DFT results

Crystal	Space group	Method	Result	expt.
Ba2V3O9	P21	HSE06 hybrid DFT	calculated minimum direct band gap 3.32 eV; density 4.49 g cm⁻³; energy above the lowest-energy combination of other phases -2 meV per atom	-
AgIn2SbTe2	I-4m2	r²SCANh	calculated minimum direct band gap 0.57 eV; density 5.77 g cm⁻³; energy above the lowest-energy combination of other phases 9 meV per atom	-
InAsSe	Pnma	HSE06 hybrid DFT	calculated minimum direct band gap 1.21 eV; calculated E_g^SOC 1.17 eV	-
Cd5OS4	I-4m2	HSE06 hybrid DFT	calculated minimum direct band gap 1.77 eV; calculated E_g^SOC 1.75 eV	-
LiCd2GaS4	I-42m	HSE06 hybrid DFT	calculated minimum direct band gap 3.07 eV	-
Mg2P2Se6	R-3	r²SCAN+rVV10	calculated minimum direct band gap 2.43 eV	-
NiGa2Te4	P-3m1	HSE06 hybrid DFT	calculated minimum direct band gap 0.94 eV	-
carbon monoxide (CO)	Pnma	HSE06+D3	calculated minimum direct band gap 7.79 eV; density 1.03 g cm⁻³; energy above the lowest-energy combination of other phases 662 meV per atom	CO (solid, P213): density = 1.05 g/cm³ (corrected to 0 K)
Co8PdGe8Te7	P1	HSE06 hybrid DFT	calculated minimum direct band gap 0.60 eV	-
Mn3WO6	R-3	r²SCAN+U	calculated minimum direct band gap 2.04 eV	-
AlGeTe3	P-31m	HSE06 hybrid DFT	calculated minimum direct band gap 1.81 eV; calculated E_g^SOC 1.44 eV	-
As2SeS2	P21/c	HSE06 hybrid DFT	calculated minimum direct band gap 1.96 eV; calculated E_g^SOC 1.83 eV	As2SeS2 (amorphous): optical gap = 2.1 eV
MgCd3Se4	I-42m	HSE06 hybrid DFT	calculated minimum direct band gap 2.04 eV	-
K2Hf2O5	Pnna	HSE06 hybrid DFT	calculated minimum direct band gap 6.15 eV; calculated E_g^SOC 6.11 eV	-
BaAg2GeS4	I-42m	HSE06 hybrid DFT	calculated minimum direct band gap 2.08 eV	-
Ba3P4	Fdd2	HSE06 hybrid DFT	calculated minimum direct band gap 1.09 eV; calculated E_g^SOC 1.09 eV	-
TaNbO4	P21/c	HSE06 hybrid DFT	calculated minimum direct band gap 0.88 eV; calculated E_g^SOC 0.80 eV; density 8.04 g cm⁻³; energy above the lowest-energy combination of other phases 72 meV per atom	-
Y3SbO7	Cmcm	HSE06 hybrid DFT	calculated minimum direct band gap 5.13 eV; calculated E_g^SOC 4.86 eV	-
Sr3Ge2O7	P21/c	HSE06 hybrid DFT	calculated minimum direct band gap 5.29 eV; calculated E_g^SOC 5.29 eV	-
cubic perovskite barium stannate	-	HSE06 hybrid DFT	calculated minimum direct band gap 2.95 eV; calculated E_g^SOC 2.51 eV	smallest direct gap = 3.57 eV (cubic perovskite, single crystal, 300 K, STEM-EELS), band gap = 3.1 eV (perovskite)
La2CuInS5	Pnma	HSE06 hybrid DFT	calculated minimum direct band gap 1.87 eV; calculated E_g^SOC 1.84 eV	-
CuZn2InSe4	I-42m	HSE06+D3	calculated minimum direct band gap 1.58 eV; calculated E_g^SOC 1.49 eV; density 5.65 g cm⁻³; energy above the lowest-energy combination of other phases 3 meV per atom	-
LaZnPO	P4/nmm	HSE06 hybrid DFT	calculated minimum direct band gap 1.48 eV; calculated E_g^SOC 1.44 eV; density 5.74 g cm⁻³; energy above the lowest-energy combination of other phases -102 meV per atom	band gap = 1.5 eV (approximate)
gallium(III) telluride (Ga2Te3)	Cc	HSE06 hybrid DFT	calculated minimum direct band gap 1.41 eV; calculated E_g^SOC 1.20 eV	Ga2Te3 (sphalerite, F-43m): band gap = 1.35 eV (298 K)